DFT results

lead titanium tin oxide Pb2TiSnO6 in #123 | SevenNet-l3i5+D3(BJ) (machine-learned potential) | isotropic shear modulus μ (Hill approximation) 85.17 GPa | E_Hill 217.1 GPa | elastic stiffness c11 280.3 GPa | elastic stiffness c12 95.07 GPa | elastic stiffness c13 100.5 GPa | elastic stiffness c33 289.8 GPa
intermetallic FeCoNi2 in #8 | MEAM (force field) | isotropic shear modulus μ (Hill approximation) 78.84 GPa | E_Hill 208.5 GPa | Poisson's ratio νH in the Hill approximation 0.322 | polycrystalline longitudinal elastic wave velocity vl 5.928 km s⁻¹ | S-wave velocity of the polycrystalline material 3.036 km s⁻¹ | Debye characteristic temperature from elastic data 451.6 K
intermetallic TaRhCo2 in #123 | PET-OMat-S (machine-learned potential) | isotropic shear modulus μ (Hill approximation) 134.3 GPa | E_Hill 339.4 GPa | elastic stiffness c11 366.4 GPa | elastic stiffness c12 196.5 GPa | elastic stiffness c13 171.6 GPa | elastic stiffness c33 344.5 GPa
trigonal Te in P3221 | PET-OMat-S (machine-learned potential) (remark: doubtful: it relaxed to a cell whose proportions differ from the given one's by over 8%) | isotropic shear modulus μ (Hill approximation) 11.66 GPa | E_Hill 30.11 GPa | elastic stiffness c11 32.11 GPa | elastic stiffness c12 14.74 GPa | elastic stiffness c13 20.39 GPa | elastic stiffness c33 48.65 GPa [measured: shear modulus = 15.4 GPa, Young's modulus = 43 GPa (trigonal), C11 = 32.7 GPa (trigonal, single crystal), C12 = 8.6 GPa (trigonal, single crystal, constant electric field), C13 = 25.7 GPa (single crystal), C33 = 72.2 GPa (trigonal, single crystal)]
LiAgO in R3m | MACE-MPA-0 (machine-learned potential) | isotropic shear modulus μ (Hill approximation) 18.62 GPa | E_Hill 50.86 GPa | elastic stiffness c11 86.60 GPa | elastic stiffness c12 40.30 GPa | elastic stiffness c13 55.54 GPa | elastic stiffness c33 98.63 GPa
MnFe2Co9 in P4/mmm | MEAM (force field) | isotropic shear modulus μ (Hill approximation) 79.64 GPa | E_Hill 211.4 GPa | elastic stiffness c11 271.1 GPa | elastic stiffness c12 173.2 GPa | elastic stiffness c13 169.6 GPa | elastic stiffness c33 270.3 GPa
GaAl3B2N6 in P3m1 | PET-MAD-S 1.6 (machine-learned potential) | isotropic shear modulus μ (Hill approximation) 106.9 GPa | E_Hill 278.3 GPa | elastic stiffness c11 352.3 GPa | elastic stiffness c12 190.4 GPa | elastic stiffness c13 115.1 GPa | elastic stiffness c33 579.8 GPa
Al3As5Ga3P in #156 | PET-OMat-S (machine-learned potential) | isotropic shear modulus μ (Hill approximation) 40.32 GPa | E_Hill 100.1 GPa | elastic stiffness c11 122.8 GPa | elastic stiffness c12 42.75 GPa | elastic stiffness c13 27.11 GPa | elastic stiffness c33 142.2 GPa
BiNa6P in #187 | PBE (remark: doubtful) | isotropic shear modulus μ (Hill approximation) 9.17 GPa | E_Hill 23.93 GPa | elastic stiffness c11 35.04 GPa | elastic stiffness c12 21.66 GPa | elastic stiffness c13 5.17 GPa | elastic stiffness c33 50.50 GPa
lead hafnium ruthenium oxide Pb2HfRuO6 in #12 | MACE-MPA-0 (machine-learned potential) | isotropic shear modulus μ (Hill approximation) 57.04 GPa | E_Hill 152.9 GPa
C5GeSi4 in #160 | PET-OMat-S (machine-learned potential) | isotropic shear modulus μ (Hill approximation) 173.6 GPa | E_Hill 403.8 GPa | elastic stiffness c11 451.4 GPa | elastic stiffness c12 96.32 GPa | elastic stiffness c13 48.84 GPa | elastic stiffness c33 505.3 GPa
indium gallium arsenide In2GaAs3 in #44 | PBEsol | isotropic shear modulus μ (Hill approximation) 30.71 GPa | E_Hill 78.59 GPa | Poisson's ratio νH in the Hill approximation 0.279 | empirically estimated Vickers hardness 4.638 GPa | polycrystalline longitudinal elastic wave velocity vl 4.260 km s⁻¹ | S-wave velocity of the polycrystalline material 2.357 km s⁻¹
indium gallium titanium arsenide InGaTiAs3 in #156 | SevenNet-0 (machine-learned potential) | isotropic shear modulus μ (Hill approximation) 14.06 GPa | E_Hill 38.32 GPa | elastic stiffness c11 64.06 GPa | elastic stiffness c12 37.49 GPa | elastic stiffness c13 33.51 GPa | elastic stiffness c33 82.63 GPa
scandium tantalum palladium germanide ScTaPd2Ge2 in #160 | PET-OMat-S (machine-learned potential) | isotropic shear modulus μ (Hill approximation) 42.22 GPa | E_Hill 114.3 GPa | elastic stiffness c11 201.4 GPa | elastic stiffness c12 102.1 GPa | elastic stiffness c13 88.72 GPa | elastic stiffness c33 211.7 GPa
indium strontium vanadium oxide InSr2VO6 in #123 | PET-MAD-S 1.6 (machine-learned potential) | isotropic shear modulus μ (Hill approximation) 86.57 GPa | E_Hill 218.1 GPa | elastic stiffness c11 291.1 GPa | elastic stiffness c12 93.17 GPa | elastic stiffness c13 77.52 GPa | elastic stiffness c33 284.3 GPa
rock-salt GaN in #225 | PBEsol | isotropic shear modulus μ (Hill approximation) 153.5 GPa | E_Hill 377.2 GPa | elastic stiffness c11 355.0 GPa | elastic stiffness c12 170.0 GPa | elastic stiffness c44 215.6 GPa [measured: GaN (P63mc): Young's modulus = 308 GPa (single crystal); GaN (wurtzite, P63mc): shear modulus = 121 GPa (single crystal, indentation)]
palladium cobalt silicide Pd3Co5Si8 in #8 | MACE-MPA-0 (machine-learned potential) | isotropic shear modulus μ (Hill approximation) 69.96 GPa | E_Hill 184.7 GPa
intermetallic Zr6PtGa2 in #189 | SevenNet-0 (machine-learned potential) | isotropic shear modulus μ (Hill approximation) 7.97 GPa | E_Hill 23.30 GPa | elastic stiffness c11 122.2 GPa | elastic stiffness c12 103.2 GPa | elastic stiffness c13 89.26 GPa | elastic stiffness c33 110.6 GPa
beta-Ge3N4 in #176 | PBE | isotropic shear modulus μ (Hill approximation) 78.85 GPa | E_Hill 205.5 GPa | elastic stiffness c11 281.4 GPa | elastic stiffness c12 143.4 GPa | elastic stiffness c13 84.05 GPa [measured: Ge3N4 (γ, spinel, Fd-3m): shear modulus = 141 GPa (nanoindentation)]
8H-CSi, initialized in the P63mc phase | r²SCAN | isotropic shear modulus μ (Hill approximation) 204.4 GPa | E_Hill 471.8 GPa | elastic stiffness c11 523.8 GPa | elastic stiffness c12 109.6 GPa | elastic stiffness c13 50.26 GPa [measured: CSi (mixed 4H and 6H, P63mc): Young's modulus = 440 GPa (ceramic, 1 wt% C added, 0.22 wt% O in powder, mainly 6H); CSi (phase not stated): shear modulus = 170 GPa (polycrystal, 298 K)]
orthorhombic Br2Ca | PBEsol | isotropic shear modulus μ (Hill approximation) 10.38 GPa | E_Hill 26.76 GPa | Poisson's ratio νH in the Hill approximation 0.289 | polycrystalline longitudinal elastic wave velocity vl 3.177 km s⁻¹ | S-wave velocity of the polycrystalline material 1.730 km s⁻¹
O4SiTi in #69 | SevenNet-0 (machine-learned potential) | isotropic shear modulus μ (Hill approximation) 19.21 GPa | E_Hill 54.10 GPa | Poisson's ratio νH in the Hill approximation 0.408 | polycrystalline longitudinal elastic wave velocity vl 8.304 km s⁻¹ | S-wave velocity of the polycrystalline material 3.269 km s⁻¹ | Debye characteristic temperature from elastic data 396.4 K
sodium bismuth titanium oxide NaBiTi2O6 in #99 | PBEsol | isotropic shear modulus μ (Hill approximation) 33.80 GPa | E_Hill 88.99 GPa | structural energy difference relative to the C2/m form -46.27 meV per atom | Poisson's ratio νH in the Hill approximation 0.317 | polycrystalline longitudinal elastic wave velocity vl 4.672 km s⁻¹
tin germanide SnGe in #156 | WC | isotropic shear modulus μ (Hill approximation) 25.56 GPa | E_Hill 65.76 GPa | elastic stiffness c11 84.71 GPa | elastic stiffness c12 35.99 GPa | elastic stiffness c13 30.21 GPa | elastic stiffness c33 99.72 GPa
lead germanide PbGe in #216 | PET-OMAD-S (machine-learned potential) | isotropic shear modulus μ (Hill approximation) 10.26 GPa | E_Hill 28.28 GPa | elastic stiffness c11 45.11 GPa | elastic stiffness c12 35.67 GPa | elastic stiffness c44 17.11 GPa
magnesium zinc oxide MgZnO2 in #156 | MACE-MPA-0+D3(BJ) (machine-learned potential) | isotropic shear modulus μ (Hill approximation) 42.51 GPa | E_Hill 115.4 GPa | structural energy difference relative to the Cm form 1.53 meV per atom
omeiite (As2Os) in #58 | vdW-DF-cx+U | isotropic shear modulus μ (Hill approximation) 124.0 GPa | E_Hill 302.6 GPa | Poisson's ratio νH in the Hill approximation 0.220 | polycrystalline longitudinal elastic wave velocity vl 5.598 km s⁻¹ | S-wave velocity of the polycrystalline material 3.353 km s⁻¹ | Debye characteristic temperature from elastic data 429.0 K
intermetallic La2PtPdBi2 in #160 | SevenNet-0 (machine-learned potential) | isotropic shear modulus μ (Hill approximation) 23.44 GPa | E_Hill 63.23 GPa | elastic stiffness c11 98.73 GPa | elastic stiffness c12 52.40 GPa | elastic stiffness c13 56.95 GPa | elastic stiffness c33 97.15 GPa
gallium arsenide GaAs | LDA | isotropic shear modulus μ (Hill approximation) 45.86 GPa | E_Hill 113.8 GPa | energy difference ΔE with respect to the wurtzite phase -12.83 meV per atom [measured: shear modulus = 46.6 GPa, Young's modulus = 117 GPa]
O6PbSbTa in #216 | SevenNet-0+D3(BJ) (machine-learned potential) | isotropic shear modulus μ (Hill approximation) 60.50 GPa | E_Hill 163.8 GPa | elastic stiffness c11 379.5 GPa | elastic stiffness c12 90.15 GPa | elastic stiffness c44 30.64 GPa | Poisson's ratio νH in the Hill approximation 0.354
indium gallium nitride InGa2N3 in #44 | MACE-MPA-0+D3(BJ) (machine-learned potential) | isotropic shear modulus μ (Hill approximation) 77.43 GPa | E_Hill 197.6 GPa | Poisson's ratio νH in the Hill approximation 0.276 | empirically estimated Vickers hardness 11.69 GPa | polycrystalline longitudinal elastic wave velocity vl 6.216 km s⁻¹ | S-wave velocity of the polycrystalline material 3.457 km s⁻¹
intermetallic NiAgCu2 in #99 | EAM (force field) | isotropic shear modulus μ (Hill approximation) 29.13 GPa | E_Hill 80.47 GPa | elastic stiffness c11 150.1 GPa | elastic stiffness c12 71.75 GPa | elastic stiffness c13 111.9 GPa | elastic stiffness c33 143.0 GPa